Computed values

PBEsol gives the (10-10) facet of Sn3SeTe2 (No. 164) (film thickness 3.8 Å) a ⟨dNN⟩ of 2.849 Å, a film thickness measured between the outermost atomic centers of 2.172 Å and a separation of the closest pair of atoms of 2.795 Å.
LDA predicts that the (110) surface of zinc-blende AlP (F-43m) (5.8 Å film) has a theoretical energy gap of 0.34 eV. When bulk AlP (F-43m) is measured, the band gap is 2.45 eV (300 K, indirect absorption edge).
EAM (force field) gives intermetallic Fe3Ni2 (No. 166) an elastic stiffness coefficient c11 of 446.1 GPa, an elastic stiffness coefficient c12 of 186.2 GPa, an elastic stiffness coefficient c13 of 129.9 GPa, an elastic stiffness coefficient c33 of 489.9 GPa and an elastic stiffness coefficient c44 of 103.8 GPa.
LDA predicts that TiVP2Te6 (C2) has a D(E) averaged from about 0.2 eV below to about 0.2 eV above EF of 0.625 states/eV per atom, a spin polarization near the Fermi level of 28.77 % and a highest spin magnetic moment among all atomic sites of 1.811 μB.
revPBE gives the (010) facet of tantalum pentoxide (No. 59) (film thickness 6.6 Å) a theoretical energy gap of 1.83 eV. Measurements on bulk Ta2O5 (phase not stated) find a band gap of 3.9 eV.
LDA predicts that the point defect V(S)[0] (site 3 of 4) in TiZrS4 (titanium zirconium sulfide) (No. 156) (24-atom simulation cell) (remark: doubtful: the moment doesn't fit the electron count, so bands are partly filled on this k-mesh) has a total magnetic moment per cell of 1.714 μB and a highest spin magnetic moment among all atomic sites of 0.365 μB.
PBEsol gives the point defect F(O) in HfZrCO (No. 160) (1 in every 7 substituted) an a of 3.253 Å, a length of lattice vector c of 16.08 Å, an avg. dopant–NN distance (6 neighbors) of 2.450 Å and a lattice volume change on a per-atom basis of 1.017 %.
PBE gives intermetallic PtCuAl4 (No. 97) (remark: doubtful: the k-mesh, or the interpolation on it, may be too coarse) a D(E) averaged from about 0.2 eV below to about 0.2 eV above EF of 0.399 states/eV per atom.
r²SCAN predicts that the (11-20) facet of YScInN3 (yttrium scandium indium nitride) (No. 156) (film thickness 10.0 Å) has an EA of 2.49 eV.
PBEsol gives the (11-20) facet of intermetallic Li2Pt (No. 191) (film thickness 6.3 Å) a surface energy per unit area of 1.07 J m⁻².
PBE gives the point defect Zn(Te)[0] in Zn4S2SeTe (No. 6) (32-atom supercell, elemental reference states) a formation energy of 2.78 eV.
LDA predicts that a sheet of indium monoselenide (No. 160) (1-layer) has an ionisation energy of 6.00 eV.
PBE gives the (11-20) facet of SnGe (tin germanide) (No. 166) (slab thickness 4.4 Å, H-passivated) a nucleus-to-nucleus film thickness excluding hydrogen atoms of 2.281 Å and a closest contact distance among atoms other than hydrogen of 2.473 Å.
PBE gives the (100) facet of Pt2GeSi (No. 51) (film thickness 7.3 Å) (remark: doubtful: it includes the strain energy of another functional's geometry) a surface energy per unit area of 0.58 J m⁻².
r²SCAN predicts that In3GaTe4 (indium gallium telluride) (No. 121) has a cell volume per atom of 32.2 Å3/atom.
LDA predicts that the point defect V(Te)[0] (site 4 of 7) in WMo3STe7 (No. 6) (48-atom supercell, elemental reference states) (remark: doubtful: it includes the strain energy of another functional's geometry) has a formation energy of 2.78 eV.
PBEsol predicts that the (11-20) facet of ZrVC2 (zirconium vanadium carbide) (No. 166) (film thickness 9.3 Å) has a D(E) averaged from about 0.2 eV below to about 0.2 eV above EF of 0.473 states/eV per atom.
PBEsol predicts that AlInO3 (aluminum indium oxide) (No. 155) has a theoretical largest gap near EF of 2.472 eV and a theoretical gap between the highest occupied and lowest unoccupied levels of 2.472 eV.
r²SCAN gives fcc indium a D(E) averaged from about 0.4 eV below to about 0.4 eV above EF of 0.477 states/eV per atom.
PBE predicts that the point defect V(Sn)[0] (site 2 of 2) in CdZnSn2O6 (cadmium zinc tin oxide) (No. 146) (40-atom supercell, elemental reference states) has a formation energy of 9.47 eV.
PBE gives the (100) facet of Hf5ZrN6 (hafnium zirconium nitride) (No. 12) (film thickness 4.8 Å) a D(E) averaged from about 0.2 eV below to about 0.2 eV above EF of 0.654 states/eV per atom.
LDA predicts that the (11-20) facet of hexagonal palladium monotelluride (film thickness 4.2 Å) (remark: doubtful: it includes the strain energy of another functional's geometry) has a surface energy per unit area of 0.70 J m⁻².
PET-OMat-S (machine-learned potential) predicts that intermetallic K5Sr2Bi3 (No. 139) has a formation enthalpy of -0.53 eV/atom.
PBEsol predicts that the (010) facet of intermetallic RuCoCuAl3 (No. 38) (film thickness 4.1 Å) has a WF of 4.76 eV.
LDA gives the (001) facet of TiGeSi (No. 15) (film thickness 10.8 Å) (remark: doubtful: it includes the strain energy of another functional's geometry) a surface energy per unit area of 2.03 J m⁻².
RPBE gives the point defect V(Al)[0] in ScAlN2 (scandium aluminum nitride) (No. 166) (28-atom simulation cell) (remark: doubtful) a total magnetic moment per cell of 0.185 μB and a highest spin magnetic moment among all atomic sites of 0.031 μB.
r²SCAN gives Hf3ZrSn4S16 (hafnium zirconium tin sulfide) (No. 10) an electron band mass of 0.25 m_0.
LDA predicts that the (010) facet of HZO (No. 11) (film thickness 3.6 Å) has an ionisation energy of 6.59 eV.
PBEsol gives the (11-20) surface of PdAg3 (P-6m2) (4.2 Å film) a ⟨dNN⟩ of 2.726 Å, a film thickness measured between the outermost atomic centers of 2.764 Å and a separation of the closest pair of atoms of 2.554 Å.
PBE+D3(BJ) predicts that a sheet of WSTe (No. 160) (1-layer) (remark: doubtful) has an ionisation energy of 5.74 eV.
PBE gives the (111) facet of diamond cubic silicon (No. 227) (slab thickness 15.8 Å, H-passivated) a theoretical energy gap of 0.92 eV. Measurements on bulk Si (Fd-3m) find a band gap of 1.1 eV (bulk).
PET-OMat-S+D3(BJ) (machine-learned potential) predicts that Sb2SeSTe (No. 6) has a K0 of 36 GPa.